{"compound": "Ni2FeMn", "space_group": "P4/mmm", "method": "MEAM (force field)", "remark": "doubtful: it relaxed to a cell whose proportions differ from the given one's by over 8%", "volume [Å³/atom]": 11.6}
{"compound": "Ge (germanium)", "space_group": "P43212", "method": "PBE", "volume [Å³/atom]": 21.6, "experiment": "volume 20.45 Å³/atom (diffraction)"}
{"compound": "Cd2ZnF2Br4", "space_group": "I4/mmm", "method": "PET-MAD-S 1.6 (machine-learned potential)", "volume [Å³/atom]": 29.8}
{"compound": "Mn2CsP2", "space_group": "I4/mmm", "method": "PET-OMat-S (machine-learned potential)", "volume [Å³/atom]": 21.7, "experiment": "volume 23.87 Å³/atom (diffraction)"}
{"compound": "Al2GaP3", "space_group": "P3m1", "method": "PBEsol", "volume [Å³/atom]": 20.4}
{"compound": "antifluorite lithium selenide", "space_group": "Fm-3m", "method": "MACE-MPA-0 (machine-learned potential)", "volume [Å³/atom]": 18.5, "experiment": "volume 18.05 Å³/atom (diffraction)"}
{"compound": "IrCo2RuSi8", "space_group": "Cmmm", "method": "MACE-MPA-0 (machine-learned potential)", "volume [Å³/atom]": 14.1}
{"compound": "CdGeN2 (cadmium germanium nitride)", "space_group": "P3m1", "method": "PET-OMat-S (machine-learned potential)", "volume [Å³/atom]": 14.0}
{"compound": "Y3LiS3Se2", "space_group": "P-62m", "method": "MACE-MPA-0 (machine-learned potential)", "volume [Å³/atom]": 35.8}
{"compound": "monoclinic zirconia", "space_group": "P21/c", "method": "PBEsol", "volume [Å³/atom]": 11.6, "experiment": "volume 11.73 Å³/atom (298 K, diffraction)"}
{"compound": "Na3BSeS2", "space_group": "C2/c", "method": "r2SCAN", "volume [Å³/atom]": 21.6}
{"compound": "AlScSe3", "space_group": "P3m1", "method": "LDA", "volume [Å³/atom]": 23.2}